Within PBEsol, Co₂CN in No. 187 is found to have a bulk elastic modulus of 316 GPa.

Pt₃Th₃Sb₄ in No. 220 was studied in r2SCAN, where its magnetization M equals 0.00 μB/atom.

In the lab, AgCl (Fm-3m) shows a band gap of 3.0 eV. Within rev-vdW-DF2, AgCl in Cmcm is found to have a theoretical bandgap of 1.05 eV.

When Mo2ThO8 (β (orthorhombic, low-temperature), Pbca) is measured, the density is 5.01 g/cm³. Mo₂ThO₈ in No. 14 was studied in r2SCAN, where its ρ_calc equals 4.92 g/cm3, its energy relative to the most stable decomposition products equals 8 meV atom⁻¹ and its energy of cohesion equals 6.33 eV/atom.

Mg4Se3S in P-6m2 was studied in HSE06, where its theoretical bandgap equals 3.45 eV.

Within HSE06 with spin-orbit coupling, Al₄ScP₅ in No. 36 is found to have a theoretical bandgap of 2.41 eV.

NaBC in No. 187 was studied in r2SCAN, where its G equals 117 GPa and its modulus of elasticity in tension equals 276 GPa.

YbCl₂(0001) surface in No. 164 was studied in r²SCAN+rVV10, where its surface energy equals 0.10 J/m2.

Within r2SCAN, Ga₂CuLiO₄ in No. 7 is found to have a ρ_calc of 5.04 g/cm3, an energy relative to the most stable decomposition products of 99 meV atom⁻¹ and an energy of cohesion of 4.55 eV/atom.

Within r2SCAN, PtRu(102) surface in No. 123 is found to have an E_vac − EF of 4.94 eV.

Nb₆O₁₃(001) surface in No. 12 was studied in r2SCAN, where its E_vac − EF equals 2.52 eV.

2H-MoTe2 in P63/mmc was studied in r²SCAN+rVV10, where its barrier height for layer gliding equals 3.80 meV/Å^2 and its sliding energy barrier (higher value if there are two interlayer gaps) equals 3.80 meV/Å^2.

Sn₂ZnNi₂(0001) surface in No. 164 was studied in RPBE, where its energy of adsorption of CO (GGA-RPBE) equals -0.61 eV.

Within r²SCAN+rVV10, TiCd₁₄Te₁₆ in No. 113 is found to have a formation energy from the elements of -0.51 eV/atom.

Within r²SCAN+U, VInO₄ in No. 63 is found to have a formation energy from the elements of -2.21 eV/atom.

Within the study of doping limits (r²SCAN+rVV10, against HSE06's band edges), YSb3Se6 in P21/m is found to have an n-type doping limit below the CBM of 0.23 eV and a VBM-referenced Fermi energy at the hole-doping limit of 0.02 eV.

Within HSE06, Cs2RbAl2AsSe3 in Pnma is found to have a theoretical minimum vertical gap between the valence and conduction bands of 2.27 eV and a theoretical band gap in the presence of spin-orbit coupling of 2.27 eV.

Within band alignment (HSE06, as a correction to r²SCAN+rVV10), In₂BaSiSe₂S₄(110) surface in No. 43 (remark: a learned potential puts a cut that couldn't be used 0.06 J/m² lower) is found to have a HER driving force of conduction-band electrons at pH 7 from HSE06 of 0.63 eV, a HSE06 driving force for water oxidation at pH 7 of 1.62 eV and a lower of the HER and OER driving forces at pH 7 for the most stable facet (HSE06) of 0.63 eV.

Nb₄Ca₃O₁₂Cl₂ in No. 15 was studied in r2SCAN, where its G equals 41 GPa and its modulus of elasticity in tension equals 103 GPa.

Within r2SCAN, AlCaLiN₂ in No. 14 is found to have a volume per atom of 11.3 Å³ per atom.

Within r²SCAN+rVV10, SrB₂O₄ in No. 60 is found to have a magnetization M of 0.00 μB/atom.

Within r2SCAN, V11S16 in P-1 is found to have a volume per atom of 17.1 Å³ per atom.

Be₂GeSi₇O₁₈ in No. 1 (carriers: electrons) was studied in HSE06 with spin-orbit coupling where it matters, at 300 K, where its conduction-band DOS effective mass from HSE06 equals 0.61 m_e.

Within rev-vdW-DF2, Ta₂Se in No. 129 is found to have a ρ_calc of 12.92 g/cm3, an energy relative to the most stable decomposition products of -10 meV atom⁻¹ and an electronic density of states at the Fermi level N(EF) of 0.65 per eV per atom.

CrWAs₄ in No. 12 was studied in r2SCAN, where its formation energy from the elements equals -0.12 eV/atom.

Within r²SCAN+U, VAl₂Mg₂LiO₈ in No. 44 is found to have a magnetization M of 0.00 μB/atom.

Within HSE06, Ga₃NaO₅ in No. 12 is found to have a theoretical bandgap of 4.18 eV.

Cu₂LaKSb₂S₆ in No. 31 was studied in an optimally tuned hybrid with spin-orbit coupling, where its theoretical bandgap equals 1.86 eV.

VNa₃Se₄ in No. 33 was studied in r²SCAN+rVV10, where its ρ_calc equals 3.69 g/cm3, its energy relative to the most stable decomposition products equals 16 meV atom⁻¹ and its energy of cohesion equals 3.45 eV/atom.

Experimentally, WSeS (P3m1) has an optical gap of 1.89 eV (film, 1 layer, 4 K, reflectance contrast and photoluminescence). Within HSE06, WSeS in No. 7 is found to have a theoretical bandgap of 1.49 eV.

Within r2SCAN, NiCo₂Nb₂TiSi₃ in No. 62 is found to have a bulk elastic modulus of 218 GPa.

LaSiO₃F in No. 190 was studied in HSE06, where its theoretical minimum vertical gap between the valence and conduction bands equals 7.21 eV.